Calculated properties

r²SCAN+D3(BJ) run on trigonal lithium niobate, B_Li center, sublattice concentration 1/8 finished: theoretical largest eigenvalue gap in the neighborhood of the Fermi level = 3.471 eV, theoretical energy gap between occupied and unoccupied states = 0.000 eV [observed: undoped LiNbO3 (R3c): optical gap = 3.81 eV (powder, direct allowed Tauc fit, UV-Visible Tauc plot)]
HSE06+D3(BJ) run on triclinic HfAt4 in P-1, no. 2 finished: theoretical largest eigenvalue gap in the neighborhood of the Fermi level = 2.389 eV, theoretical energy gap between occupied and unoccupied states = 2.389 eV
GW (G0W0@r²SCAN) run on wolframite-type InVO4 in P2/c finished: theoretical largest eigenvalue gap in the neighborhood of the Fermi level = 2.978 eV, theoretical energy gap between occupied and unoccupied states = 2.978 eV
HSE12 run on Rb2SnTe5 in Fmmm finished: theoretical largest eigenvalue gap in the neighborhood of the Fermi level = 1.402 eV, theoretical energy gap between occupied and unoccupied states = 1.402 eV
N12 run on Gd3InO6 in R-3 finished: theoretical largest eigenvalue gap in the neighborhood of the Fermi level = 2.354 eV, theoretical energy gap between occupied and unoccupied states = 2.354 eV
HSE06 hybrid DFT run on Cs2SnBr4I2 in I4/mmm, neutral Br vacancy, 36-atom cell finished: theoretical largest eigenvalue gap in the neighborhood of the Fermi level = 1.612 eV, theoretical energy gap between occupied and unoccupied states = 0.000 eV [observed: Cs2SnBr4I2 (alloy, Fm-3m): optical gap = 1.63 eV (film, UV-vis-NIR absorption edge)]
optB86b-vdW run on monoclinic BaGe3Se4 in Pm, no. 6, P_Se center (site 4 of 4), sublattice concentration 1/16 (remark: doubtful: the cells may differ in a second way, such as a distortion that only some of them made, so their differences needn't come from the stated change) finished: theoretical largest eigenvalue gap in the neighborhood of the Fermi level = 0.544 eV, theoretical energy gap between occupied and unoccupied states = 0.000 eV
r²SCAN0 run on rhombohedral K3AuSe2 in R-3c, no. 167 finished: theoretical largest eigenvalue gap in the neighborhood of the Fermi level = 3.956 eV, theoretical energy gap between occupied and unoccupied states = 3.956 eV
DD-RSH-CAM run on monoclinic SbSe2 in C2/m, no. 12 finished: theoretical largest eigenvalue gap in the neighborhood of the Fermi level = 1.132 eV, theoretical energy gap between occupied and unoccupied states = 1.132 eV
HSE06+D3(BJ) run on rhombohedral In2Ga2S3Se in R3m, no. 160 finished: theoretical largest eigenvalue gap in the neighborhood of the Fermi level = 1.686 eV, theoretical energy gap between occupied and unoccupied states = 1.686 eV
HSE06 hybrid DFT run on orthorhombic Na2AuSb in Cmcm, no. 63, Ge_Sb center, 25% Ge doping finished: theoretical largest eigenvalue gap in the neighborhood of the Fermi level = 0.209 eV, theoretical energy gap between occupied and unoccupied states = 0.000 eV
HSE06 hybrid DFT run on tetragonal GaAl4P4As in I-4, no. 82 finished: theoretical largest eigenvalue gap in the neighborhood of the Fermi level = 2.238 eV, theoretical energy gap between occupied and unoccupied states = 2.238 eV
DD-PBE0 run on pyrochlore indium disilicate, Ga_In center, sublattice concentration 1/8 finished: theoretical largest eigenvalue gap in the neighborhood of the Fermi level = 4.166 eV, theoretical energy gap between occupied and unoccupied states = 4.166 eV
mBEEF run on ScTl2BiS4 in P2/m finished: theoretical largest eigenvalue gap in the neighborhood of the Fermi level = 1.111 eV, theoretical energy gap between occupied and unoccupied states = 1.111 eV
rev-vdW-DF2 run on Rb2TeO4 in I4/mmm, neutral H interstitial, 35-atom cell finished: theoretical largest eigenvalue gap in the neighborhood of the Fermi level = 0.874 eV, theoretical energy gap between occupied and unoccupied states = 0.000 eV
PBE0 run on monoclinic lutetium titanate (Lu2Ti2O7) in C2/m, no. 12, La_Lu center, sublattice concentration 1/6 finished: theoretical largest eigenvalue gap in the neighborhood of the Fermi level = 6.374 eV, theoretical energy gap between occupied and unoccupied states = 6.374 eV